Computed values

monoclinic SnF4 (space group C2/c, #15) was studied in HISS, where its theoretical band gap Eg equals 6.68 eV.
rhombohedral Mn3PtCo4 (space group R3m, #160) was studied in r2SCAN, where its net magnetization equals 2.41 μB per atom.
trigonal CoMoTa (space group P3m1, #156) was studied in mBEEF, where its theoretical band gap Eg equals 0.00 eV.
trigonal Ga2Sb2NP3 (space group P3m1, #156) was studied in PET-OMat-S (machine-learned potential) (remark: without LO-TO splitting), where its top zone-centre optical mode equals 480 cm⁻¹.
Within PBEsol, rhombohedral CrW4Nb2Ta (space group R-3m, #166) is found to have an average volume per atom of 15.8 Å³/atom.
Within mBEEF, orthorhombic Hf3GeO (space group Cmcm, #63) (+2.4% uniaxial strain along [100], other dimensions held) is found to have a density of states within about 0.2 eV of the Fermi energy of 0.306 states/eV per atom.
orthorhombic Al2Cu2AgNi3 (space group Pmmm, #47) (on the lattice of Pt3AgCu2Al2) was studied in AM05, where its density of states within about 0.2 eV of the Fermi energy equals 0.500 states/eV per atom.
Within PET-MAD-S 1.6 (machine-learned potential), trigonal Ga3InSb2As2 (space group P3m1, #156) (+1.2% uniaxial strain along [1-100]) is found to have a strain energy per atom of 0.952 meV per atom and a uniaxial stress σ (positive in tension) of 0.917 GPa.
Within PET-OMat-S (machine-learned potential), cubic Ni4RuHf (space group F-43m, #216) (remark: without LO-TO splitting) is found to have a top zone-centre optical mode of 389 cm⁻¹.
Within HSE06, tetragonal SnNiPd2 (space group P4/mmm, #123) is found to have an enthalpy of formation of -0.47 eV atom⁻¹.
Within rVV10, orthorhombic C12H4N4S3 (space group Pna21, #33) (at 3 GPa) is found to have an average volume per atom of 10.7 Å³/atom. In the lab, C12H4N4S3 (Pna21) at ambient pressure shows a volume of 12.41 Å³/atom (173 K, diffraction).
monoclinic Pt2SnV2S10 (space group Cm, #8) (on the lattice of V2SnPt2Se10) was studied in r2SCAN+D3(BJ), where its density of states within about 0.4 eV of the Fermi energy equals 0.384 states/eV per atom, its spin polarization near the Fermi level equals 55.93 % and its largest local magnetic moment (spin contribution) equals 1.456 Bohr magnetons.
Within optB88-vdW, monoclinic Pt2ZrSe5Te (space group Cm, #8) (remark: doubtful: it includes the strain energy of another functional's geometry) is found to have an enthalpy of formation of -0.60 eV atom⁻¹.
Within PBEsol, cubic ZnV3 (space group Pm-3m, #221) (no spin) is found to have a density of states within about 0.4 eV of the Fermi energy of 1.270 states/eV per atom and an energy difference E − EFM (reference initialized as FM) of 0.57 meV per V atom.
hexagonal ordered Ta0.5Nb0.5Ir3 (space group P-6m2, #187) (+1.5% biaxial strain in the (0001) plane) was studied in vdW-DF-C09, where its density of states within about 0.2 eV of the Fermi energy equals 0.385 states/eV per atom.
orthorhombic AlAs (space group Cmcm, #63) was studied in LDA (remark: doubtful), where its enthalpy of formation equals -0.28 eV atom⁻¹. When AlAs (cubic, F-43m) is measured, the formation enthalpy is -116.3 kJ/mol (298 K).
Within r2SCAN, orthorhombic Tl3RbI4 (space group Cmmm, #65) is found to have a VRH shear modulus G of 6.00 GPa, an isotropic Young's modulus in the Voigt–Reuss–Hill (VRH) scheme of 15.86 GPa, a polycrystalline Poisson's ratio ν (Hill average) of 0.321, a polycrystalline longitudinal elastic wave velocity vl of 2.034 km/s and a polycrystalline transverse sound velocity of 1.045 km/s.
Within EV93, In2Al5P3As4 (space group R3m) (at 1 GPa) is found to have a directionally averaged hole effective mass (harmonic mean) of 0.317 m_e.
monoclinic Co7Pd3 (space group C2/m, #12) was studied in HSE06, where its density of states within about 0.2 eV of the Fermi energy equals 0.270 states/eV per atom, its spin polarization near the Fermi level equals -17.74 % and its largest local magnetic moment (spin contribution) equals 2.224 Bohr magnetons.
trigonal GaBiSeO6 (space group P312, #149) was studied in HSE06, where its average volume per atom equals 12.0 Å³/atom.
Within OFR2, orthorhombic Cu3Pt2Ir (space group Pmmm, #47) is found to have an average volume per atom of 13.3 Å³/atom.
trigonal ZnHg3S2Se2 (space group P3m1, #156) was studied in r2SCAN, where its lattice parameter along the a axis equals 4.164 Å, its lattice constant c equals 13.92 Å, its crystallographic density Dx equals 7.066 g cm⁻³, its ⟨dNN⟩ equals 2.526 Å, its shortest Zn–X distance (X in the first shell) equals 2.449 Å and its first-shell Zn bond distance (max.) equals 2.481 Å.
AlGa2 (space group I4/mmm) (on the lattice of InGa2) was studied in WC (remark: doubtful), where its Fermi-surface average of vF equals 10.55 10⁵ m/s.
Within PET-MAD-S 1.6 (machine-learned potential), monoclinic ordered Si0.75Ge0.25C (space group Cm, #8) (Cm order with 38% unlike pairs) is found to have an average volume per atom of 10.7 Å³/atom.